Simulation summary

formula & symmetry & system & theory & remark & result & expt. \\
\hline
KTa2Te4 & C2/m & - & r2SCAN & - & volume 30.3 Å³/atom & - \\
La$_{2}$BiN & P4/nmm & (001)-oriented surface & r2SCAN+rVV10 & - & vacuum work function 3.61 eV & - \\
ordered Ta$_{0.25}$Nb$_{0.75}$C & Cmmm & - & PBEsol & - & volume 11.0 Å³/atom & - \\
rhombohedral K$_{2}$Sn$_{2}$O$_{3}$ & R$\bar{3}$m & (0001)-oriented surface & r2SCAN+rVV10 & the crystal distorts in a learned potential & semilocal EA 1.35 eV; VBM depth below vacuum (semi-local functional) 2.66 eV & - \\
CuNbO$_{3}$ & Cmcm & - & HSE06 with spin-orbit coupling where it matters, over all directions & - & m$_{e}$* 0.53 m_0 & - \\
Ag$_{7}$ZnCr$_{8}$Zr$_{8}$S$_{32}$ & Fmm2 & - & HSE06 & - & theoretical band gap 0.00 eV & - \\
Tb$_{2}$Au$_{2}$Zn$_{15}$ & R$\bar{3}$m & (01$\bar{1}$2)-oriented surface & r2SCAN & - & surface energy per unit area 1.23 J/m2 & - \\
CsGdZnTe$_{3}$ & Cmcm & - & HSE06 & - & theoretical band gap 2.04 eV & band gap 2.12 eV (orthorhombic, approximate) \\
CuHf6N4 & P-3m1 & (0001) surface & r2SCAN & - & surface energy per unit area 1.99 J/m2 & - \\
AgBi$_{3}$Ta$_{12}$O$_{36}$ & P1 & - & r2SCAN & - & net spin moment 0.04 μB/atom & - \\
ScIn(PO$_{4}$)$_{2}$ & C2/m & - & HSE06 & - & volume 12.1 Å³/atom & - \\
Li$_{2}$SrGeTe$_{4}$ & I$\bar{4}$2m & - & HSE06+D3 & - & theoretical band gap 0.59 eV & - \\
CuMn2O4 & Imma & - & r2SCAN & - & volume 10.3 Å³/atom & CuMn2O4 (Fd-3m): volume 10.25 Å³/atom (diffraction) \\
LaIrO$_{3}$ & Pnma & - & r2SCANh & - & theoretical band gap 2.00 eV & - \\
KScSe2 & R-3m & - & HSE06 & - & theoretical band gap 2.33 eV & - \\
ordered Mg$_{0.75}$Cd$_{0.25}$Se & P$\bar{4}$3m & - & HSE06 & - & formation energy -1.25 eV per atom & - \\
Sc$_{3}$Se$_{2}$S & Immm & - & r2SCAN & - & ρ 4.61 g/cm3; decomposition energy ΔE$_{d}$ (compound minus competing phases) 45 meV atom⁻¹; energy of cohesion 5.25 eV per atom; total DOS at the Fermi energy 0.50 per eV per atom & - \\
CsCl-type ScPd & - & (221)-oriented surface & r2SCAN & - & vacuum work function 3.44 eV & - \\
Co$_{3}$O$_{2}$F$_{4}$ & P2$_{1}$/c & - & r2SCAN+rVV10 & - & shear modulus of elasticity 54 GPa; Young's modulus (Y) 144 GPa & - \\
Ti$_{5}$Si & R32 & nitrogen in an interstitial position & r2SCAN & - & binding energy of an extra nitrogen atom to the host lattice 2.53 eV; V(host + one N atom) − V(host) 5.2 Å³; net cell magnetic moment change ΔM for one added N atom 0.00 μB & - \\
ScMn$_{2}$Ga$_{5}$ & I4/mmm & hydrogen in an interstitial position & r2SCAN & - & binding energy of an extra hydrogen atom to the host lattice -0.63 eV; V(host + one H atom) − V(host) 3.1 Å³; net cell magnetic moment change ΔM for one added H atom 0.14 μB & - \\
Nb$_{3}$Ge & P4$_{2}$/n & (130)-oriented surface & r2SCAN+rVV10 & - & surface energy per unit area 2.49 J/m2 & - \\
PdAu4 & R-3m & - & r2SCAN & - & volume 17.0 Å³/atom & - \\
Ba$_{4}$TiNb$_{9}$O$_{18}$ & P4/mmm & - & r2SCAN & - & volume 13.2 Å³/atom & - \\
Ga3SbTe3 & Cm & (201) surface & r2SCAN+rVV10 & - & surface energy per unit area 0.48 J/m2 & - \\
CdIn$_{2}$S$_{4}$ & Fd$\bar{3}$m & - & HSE06 with spin-orbit coupling & - & theoretical band gap 2.29 eV & band gap 2.28 eV (spinel, 300 K, indirect, allowed, optical) \\
Gd3YO6 & Ia-3 & - & r2SCAN & - & Wulff-averaged surface energy 1.00 J/m2; Wulff shape flatness 1; crystal elongation from the Wulff construction 1; formation energy E$_{f}$ of 5 nm NPs -3.621 eV per atom & - \\
Dy$_{3}$Se$_{4}$ & I$\bar{4}$3d & - & r2SCAN & - & ρ 8.20 g/cm3; decomposition energy ΔE$_{d}$ (compound minus competing phases) 127 meV atom⁻¹; total DOS at the Fermi energy 0.66 per eV per atom & - \\
Rh$_{4}$GaGe$_{3}$ & R3 & - & r2SCAN & - & shear modulus of elasticity 59 GPa; Young's modulus (Y) 156 GPa & - \\
TlGe$_{3}$SbTe$_{5}$ & R3m & (11$\bar{2}$0)-oriented surface & HSE06, as a correction to r2SCAN+rVV10 & a learned potential puts a cut that couldn't be used 0.15 J/m² lower & HSE06 ionisation potential (IP) 4.60 eV; electron affinity (EA) from the HSE06 hybrid functional 4.02 eV & - \\
Al2Au2Tb & P4/nmm & - & r2SCAN & - & volume 19.5 Å³/atom & - \\
Ta$_{4}$MoFe & P4/mmm & (103)-oriented surface & r2SCAN & - & surface energy per unit area 2.73 J/m2 & - \\